Q: What does r²SCAN give for hexagonal zirconium monoxide (under 10 GPa pressure)?
A: The V/N is 12.3 Å³ per atom.
As measured, ZrO (Fm-3m) at ambient pressure has a volume of 12.33 Å³/atom (diffraction).